We ran PBEsol on Au3Cr (#221) ((001) in-plane biaxial strain of -2%) and found that its density is 16.32 g/cm³, its mean distance to the nearest neighbour is 2.801 Å, its shortest distance from Cr to its first shell of neighbours is 2.801 Å, its longest distance from Cr to its first shell of neighbours is 2.876 Å and its strain normal to the (001) plane is 3.182 %.
When Zn2HgMg2S5 (#119) is calculated with r²SCAN, the density is 4.084 g/cm³, the mean distance to the nearest neighbour is 2.398 Å, the lattice constant a is 3.944 Å, the lattice constant c is 28.24 Å and the mean distance from the S site to its 4 nearest neighbours is 2.428 Å.
We ran r²SCAN on In2Au4Mg (#139) and found that its density is 12.14 g/cm³, its mean distance to the nearest neighbour is 2.790 Å, its lattice constant a is 6.763 Å, its lattice constant c is 6.230 Å and its mean distance from the Mg site to its 4 nearest neighbours is 2.755 Å.
When Cu5Pt2Co (#139) is calculated with r²SCAN, the density is 12.73 g/cm³, the mean distance to the nearest neighbour is 2.500 Å, the lattice constant a is 4.134 Å, the lattice constant c is 11.70 Å and the mean distance from the Cu site to its 12 nearest neighbours is 2.640 Å.
When VNb6TaC4 (#156) is calculated with r²SCAN, the density is 8.465 g/cm³, the mean distance to the nearest neighbour is 2.171 Å, the lattice constant a is 3.106 Å, the lattice constant c is 19.67 Å and the mean distance from the V site to its 3 nearest neighbours is 2.082 Å.
When AsBi (C2/m) is calculated with PBEsol, the density is 8.530 g/cm³, the mean distance to the nearest neighbour is 2.677 Å, the lattice constant a is 7.673 Å, the lattice constant b is 4.158 Å, the lattice constant c is 7.251 Å and the β of the conventional cell is 107.1 °.
We ran r²SCAN on CuPd5Co2 (#139) and found that its density is 10.66 g/cm³, its mean distance to the nearest neighbour is 2.683 Å, its lattice constant a is 5.465 Å, its lattice constant c is 7.447 Å and its mean distance from the Co site to its 12 nearest neighbours is 2.699 Å.
When Ti7Mo6 (R-3m) is calculated with r²SCAN, the density is 6.960 g/cm³, the mean distance to the nearest neighbour is 2.663 Å, the lattice constant a is 5.146 Å, the lattice constant c is 28.42 Å and the mean distance from the Mo site to its 12 nearest neighbours is 2.823 Å.
We ran r²SCAN on Cu3Ni2Y3 (#189) and found that its density is 6.553 g/cm³, its mean distance to the nearest neighbour is 2.659 Å, its lattice constant a is 6.599 Å, its lattice constant c is 3.862 Å and its mean distance from the Cu site to its 10 nearest neighbours is 2.863 Å.
When TiSrO3 (#38) is calculated with PBEsol, the density is 5.154 g/cm³, the mean distance to the nearest neighbour is 2.067 Å, the lattice constant a is 3.890 Å, the lattice constant b is 5.510 Å, the lattice constant c is 5.516 Å and the mean distance from the Sr site to its 12 nearest neighbours is 2.755 Å. Measurements on TiSrO3 (cubic, Pm-3m) find a density of 5.11 g/cm³.
We ran r²SCAN on Cd2PbO4 (Pbam) and found that its density is 8.694 g/cm³, its mean distance to the nearest neighbour is 2.210 Å, its lattice constant a is 5.710 Å, its lattice constant b is 9.983 Å, its lattice constant c is 3.324 Å and its mean distance from the Pb site to its 6 nearest neighbours is 2.195 Å. When it is measured, a = 5.671, b = 9.902 Å (on the paper's own axes).
When GaAlS2Te (#78) is calculated with HSE06, the density is 3.690 g/cm³, the mean distance to the nearest neighbour is 2.341 Å, the lattice constant a is 7.124 Å and the lattice constant c is 10.23 Å.
When MgZrNi2 (P42/mmc) is calculated with r²SCAN, the density is 6.334 g/cm³, the mean distance to the nearest neighbour is 2.687 Å, the lattice constant a is 6.216 Å and the lattice constant c is 6.321 Å.
We ran PBEsol on Zn4PtSr (#187) and found that its density is 8.400 g/cm³, its mean distance to the nearest neighbour is 2.709 Å, its lattice constant a is 5.428 Å, its lattice constant c is 4.217 Å and its mean distance from the Zn site to its first shell of neighbours is 2.663 Å.
We ran HSE06+D3 on CHF3 (P63) (at 8 GPa) and found that its density is 2.674 g/cm³, its mean distance to the nearest neighbour is 1.233 Å and its mean distance from the F site to its first shell of neighbours is 1.337 Å.
When GaCuHf (#189) is calculated with r²SCAN, the density is 10.94 g/cm³, the mean distance to the nearest neighbour is 2.564 Å, the lattice constant a is 6.466 Å, the lattice constant c is 3.920 Å and the mean distance from the Cu site to its 9 nearest neighbours is 2.640 Å.
When AlCuNiRh (#47) is calculated with r²SCAN, the density is 8.585 g/cm³, the mean distance to the nearest neighbour is 2.493 Å, the lattice constant a is 2.972 Å, the lattice constant b is 4.004 Å, the lattice constant c is 4.098 Å and the mean distance from the Rh site to its 12 nearest neighbours is 2.630 Å.
When MnPd8 (I4/mmm) (spins alternating (101) planes) is calculated with PBEsol, the density is 11.59 g/cm³ and the mean distance to the nearest neighbour is 2.704 Å.
We ran PBEsol on CoLaGe (#129) (AFM, alternating (100) planes) and found that its density is 7.556 g/cm³ and its mean distance to the nearest neighbour is 2.596 Å.
We ran r²SCAN on Be4Cd2Se3S3 (#1) and found that its density is 4.351 g/cm³, its mean distance to the nearest neighbour is 2.226 Å, its lattice constant a is 6.387 Å, its lattice constant b is 6.544 Å, its lattice constant c is 6.551 Å and its mean distance from the Be site to its 4 nearest neighbours is 2.200 Å.
When Cu4NiSr (#187) is calculated with r²SCAN, the density is 7.267 g/cm³, the mean distance to the nearest neighbour is 2.561 Å, the lattice constant a is 5.157 Å, the lattice constant c is 3.974 Å and the mean distance from the Ni site to its 6 nearest neighbours is 2.475 Å.
We ran r²SCAN on NiAs-type BiPt and found that its density is 14.57 g/cm³, its mean distance to the nearest neighbour is 2.826 Å, its lattice constant a is 4.383 Å, its lattice constant c is 5.536 Å and its mean distance from the Bi site to its 6 nearest neighbours is 2.884 Å. As measured, it has a = 4.315, c = 5.49 Å (NiAs type, powder, 298 K, X-ray diffraction).
We ran r²SCAN on MoTi3B4 (#166) and found that its density is 5.163 g/cm³, its mean distance to the nearest neighbour is 2.242 Å, its lattice constant a is 3.172 Å, its lattice constant c is 31.31 Å and its mean distance from the Mo site to its 6 nearest neighbours is 2.225 Å.
We ran PBEsol on MgAu5Zn2 (I4/mmm) and found that its density is 14.69 g/cm³, its mean distance to the nearest neighbour is 2.731 Å and its mean distance from the Zn site to its 12 nearest neighbours is 2.787 Å.
When In3AuHf4 (#139) is calculated with r²SCAN, the density is 12.66 g/cm³, the mean distance to the nearest neighbour is 3.049 Å, the lattice constant a is 4.346 Å, the lattice constant c is 17.44 Å and the mean distance from the Au site to its 12 nearest neighbours is 3.051 Å.
When SnTaZrS6 (#8) is calculated with r²SCAN+rVV10, the density is 4.880 g/cm³, the mean distance to the nearest neighbour is 2.500 Å, the lattice constant a is 19.04 Å, the lattice constant b is 3.561 Å, the lattice constant c is 5.856 Å and the β of the conventional cell is 90.52 °.
We ran r²SCAN on ordered Mg0.625Hg0.375 (#65) and found that its density is 7.261 g/cm³, its mean distance to the nearest neighbour is 2.926 Å, its lattice constant a is 7.662 Å, its lattice constant b is 9.390 Å, its lattice constant c is 4.599 Å and its mean distance from the Hg site to its first shell of neighbours is 3.169 Å.
When In2GeS (#25) is calculated with r²SCAN, the density is 4.990 g/cm³ and the mean distance to the nearest neighbour is 2.607 Å.
We ran HSE06 on CaHfPb2O6 (P4mm) and found that its density is 8.329 g/cm³, its mean distance to the nearest neighbour is 2.138 Å, its lattice constant a is 4.113 Å and its lattice constant c is 8.589 Å.
When AlB4P5 (#44) is calculated with r²SCAN, the density is 2.832 g/cm³, the mean distance to the nearest neighbour is 2.010 Å, the lattice constant a is 3.310 Å, the lattice constant b is 16.81 Å, the lattice constant c is 4.745 Å and the mean distance from the P site to its first shell of neighbours is 1.999 Å.
When HfRb4Se4 (#121) is calculated with HSE06, the density is 3.020 g/cm³, the mean distance to the nearest neighbour is 2.885 Å, the lattice constant a is 8.116 Å, the lattice constant c is 13.96 Å and the mean distance from the Se site to its first shell of neighbours is 2.520 Å.
When Al9NiRu2Ta4 (#99) is calculated with r²SCAN, the density is 8.426 g/cm³, the mean distance to the nearest neighbour is 2.720 Å, the lattice constant a is 3.902 Å, the lattice constant c is 15.89 Å and the mean distance from the Ta site to its 12 nearest neighbours is 2.778 Å.